Computed values

## MgY5Sc4 (space group P4/mmm)
GGA-PBEsol results
single-crystal elastic constant C33: 52.85 GPa
single-crystal elastic constant C44: 36.07 GPa
VRH Poisson's ratio: 0.300
longitudinal sound speed in the polycrystalline material: 4.303 km/s
speed of sound (shear waves, polycrystal): 2.298 km/s
Debye temperature derived from elastic moduli: 254.5 K

## D019 Fe3Ga (space group P63/mmc), Pt substituting for Fe, 16.7% Pt
WC results
D(E) averaged from about 0.4 eV below to about 0.4 eV above EF: 0.703 states/eV per atom
spin polarization P close to the Fermi level: -36.57 %
total magnetic moment per cell: 11.7 μ_B
maximum atom-resolved spin moment: 2.417 μ_B

## Bi5Se8 (space group F-43m)
GGA-PBEsol results
V/N: 32.8 Å^3/atom

## titanium aluminum carbide 312 MAX phase, S_C, 1 of 16 replaced
GGA-PBEsol results
D(E) averaged from about 0.4 eV below to about 0.4 eV above EF: 0.345 states/eV per atom

## WMoS2Te2 (space group Pm), two-dimensional structure, thickness of 2 layers
r²SCAN+rVV10 results
cleaving energy: 0.38 J/m²

## TaMo2Si4 (space group Amm2)
DFT-LDA results
remark: doubtful: it includes the strain energy of another functional's geometry
enthalpy of formation: -0.48 eV per atom

## CaAuZn3 (space group Cmcm), (110) surface, 20.5 Å film
GGA-PBEsol results
D(E) averaged from about 0.2 eV below to about 0.2 eV above EF: 0.470 states/eV per atom

## In3Al2N3P2 (space group Cm)
HSE results
calculated VBM–CBM gap: 0.48 eV

## strontium trisulfide (SrS3) (space group Aea2), (0 1 0)-oriented surface, 8.1-Å-thick slab
DFT-LDA results
electron affinity: 3.77 eV

## CsMgAgS2 (space group Cmme)
HSE results
calculated VBM–CBM gap: 3.43 eV

## Pd3Ag5 (space group Cmmm), Au substituting for Ag (site 2 of 3), 1 in 20
r²SCAN results
D(E) averaged from about 0.4 eV below to about 0.4 eV above EF: 0.351 states/eV per atom

## alpha-gallium(II) telluride
r²SCAN+D3(BJ) results
lattice parameter along the a axis: 17.74 angstrom
b: 4.085 angstrom
cell length c: 10.60 angstrom
experiment: a = 17.404, b = 4.077, c = 10.456 Å (on the paper's own axes)

## MnAu5Zn2 (space group Pbam), neutral Vac_Mn, 32-site supercell, all Δμ = 0 relative to the elemental phases
DFT-LDA results
remark: doubtful: it includes the strain energy of another functional's geometry
E_f: 0.67 eV

## Ca4Ir4SO13 (space group C2), dopants far apart
MACE-MPA-0 (machine-learned potential) results
energy change ΔE on forming the pair from isolated defects: 0.256 eV

## Cu3AsTe4 (space group Pmn21), Sb_As, 1 of 4 replaced
GGA-PBEsol results
D(E) averaged from about 0.4 eV below to about 0.4 eV above EF: 0.437 states/eV per atom

## dicopper trioxide (Cu2O3) (space group Fdd2), (0 1 0)-oriented surface, 8.9-Å-thick slab
HSE results
ionization energy: 7.88 eV

## BaPtCu (space group P-6m2), neutral B_i, 24-site supercell, all Δμ = 0 relative to the elemental phases
GGA-PBEsol results
E_f: 1.22 eV

## Ba3MgLa3Se8 (space group R-3m), neutral Vac_Ba, 30-atom simulation cell
r²SCAN results
average nearest-neighbor outward relaxation at the defect site: 0.088 angstrom
maximum displacement of a host atom from its unrelaxed position: 0.162 angstrom

## WCr2 (space group I4/mmm)
GGA-PBEsol results
D(E) averaged from about 0.2 eV below to about 0.2 eV above EF: 0.641 states/eV per atom
⟨vF⟩: 5.023 10⁵ m/s

## Fr5HF4 (space group I4/m)
HSE results
lattice parameter along the a axis: 9.906 angstrom
cell length c: 6.268 angstrom

## Ta5Cu4Ge4 (space group P-1), Zr_Ta (11-fold site), 1 of 10 replaced
r²SCAN results
D(E) averaged from about 0.4 eV below to about 0.4 eV above EF: 0.292 states/eV per atom

## SrLaAgSeTe2 (space group Cmcm), neutral Se_Te, 36-atom simulation cell
DSH results
calculated maximum bandgap in the neighbourhood of the Fermi energy: 2.001 eV
calculated E_LUMO − E_HOMO: 2.001 eV

## Bi2InS4I (space group C2/m)
HSE results
calculated maximum bandgap in the neighbourhood of the Fermi energy: 2.035 eV
calculated E_LUMO − E_HOMO: 2.035 eV

## Pt5HgAl2 (space group Cmmm)
GGA-PBEsol results
V/N: 15.2 Å^3/atom

## ScCu2Si2 (space group I4/mmm), Ti substituting for Sc, 1 in 5
SG4 results
D(E) averaged from about 0.4 eV below to about 0.4 eV above EF: 0.262 states/eV per atom

## Ga3Al3N5P (space group Pm), neutral Vac_Ga (site 2 of 3), 24-atom simulation cell
vdW-DF-cx results
total magnetic moment per cell: 0.945 μ_B
maximum atom-resolved spin moment: 0.428 μ_B

## FeRh2Al3 (space group P4/mmm), (1 1 0)-oriented surface, 8.3-Å-thick slab
r²SCAN results
net magnetic moment μ: 0.32 μ_B/atom

## AuCu2Zn (space group I-4m2), (1 0 0)-oriented surface, 7.5-Å-thick slab
HSE results
calculated VBM–CBM gap: 0.00 eV

## AgCuSnTe3 (space group P21/m), neutral Te_Sn, 24-site supercell, all Δμ = 0 relative to the elemental phases
GGA-PBEsol results
E_f: 0.52 eV

## SrY2Te4 (space group Cmcm), Bi_Te (next to 4 Y), 1 of 16 replaced
LDA+SOC results
remark: doubtful
total magnetic moment per cell: 0.466 μ_B
maximum atom-resolved spin moment: 0.087 μ_B
maximum absolute local orbital moment: 0.011 μ_B

## LaCuS2 (space group P3m1)
r²SCAN+rVV10 results
V/N: 22.4 Å^3/atom
experiment: LaCuS2 (P21/c): volume 20.70 Å³/atom (diffraction)

## Sc2RuPd (space group P4/mmm), Nb substituting for Sc, 1 in 16
GAM results
D(E) averaged from about 0.4 eV below to about 0.4 eV above EF: 0.489 states/eV per atom